- NaRuO3 in Im-3, cubic: r2SCAN theoretical energy gap 0.3 eV
- NaMgAlI6 in P-1: HSE06 theoretical energy gap 3.8 eV
- CdSO4 (cadmium sulphate) in P6222, hexagonal: an optimally tuned hybrid with spin-orbit coupling theoretical energy gap 7.6 eV
- K2NiF4-type barium orthostannate: HSEsol theoretical energy gap 4.6 eV
- beta-zinc pyrovanadate in C2/m, monoclinic: r2SCAN theoretical energy gap 2.4 eV
- NdP in Fm-3m: r²SCAN+rVV10 (remark: 4f levels left out) theoretical energy gap 0.0 eV
- CaO4H4(O2) in P-1, triclinic: r2SCAN theoretical energy gap 3.5 eV
- Rb2SnAs2 in Ibam, orthorhombic: HSE06 theoretical energy gap 1.5 eV
- BiSb3Te6 in R3m, rhombohedral: HSE06 theoretical energy gap 0.6 eV; vs experimental value: BiSb3Te6 (alloy, R-3m): band gap 0.17 eV (FTIR absorption edge)
- TlSmS2 in R-3m, rhombohedral: HSE06 (remark: 4f levels left out) theoretical energy gap 2.1 eV
- CaO2 (calcium peroxide) in C2/c, monoclinic, start: r²SCAN: GW (G0W0 from r²SCAN) theoretical energy gap 6.4 eV
- SnS in Ama2: HSE06 theoretical energy gap 0.7 eV; vs experimental value: SnS (Pnma): band gap 1.01 eV (powder, diffuse reflectance spectroscopy)
- Sc2CCl2 in R-3m, rhombohedral: HSE06 theoretical energy gap 1.7 eV
- Na2W5O16 in Fmm2, orthorhombic: r2SCAN theoretical energy gap 1.5 eV
- KMgBe3F9 in R3, rhombohedral: HSE06 theoretical energy gap 9.4 eV
- Rb2Hg3O4 in Ibam, orthorhombic: r2SCAN theoretical energy gap 1.5 eV
- CrVO3 in R-3, rhombohedral: r²SCAN+rVV10 theoretical energy gap 0.3 eV
- ZnTe in F-43m: an optimally tuned hybrid with spin-orbit coupling theoretical energy gap 2.2 eV; vs experimental value: band gap 2.26 eV (bulk)
- LiBF4 (lithium tetrafluoroborate) in P31, trigonal: r2SCAN theoretical energy gap 9.1 eV
- BaCoSiO4 (barium cobalt orthosilicate) in R3, rhombohedral: r²SCAN+U theoretical energy gap 3.3 eV
- Li3MoO3F3 in R3, rhombohedral: HSE06 theoretical energy gap 5.6 eV
- SrCaLu2O5 in Cmcm, orthorhombic: PBE theoretical energy gap 3.4 eV
- Tl4GeTe3 in I4/mcm, tetragonal: r²SCAN+rVV10 theoretical energy gap 0.0 eV
- TlFeF4 in Ama2: PBE theoretical energy gap 1.7 eV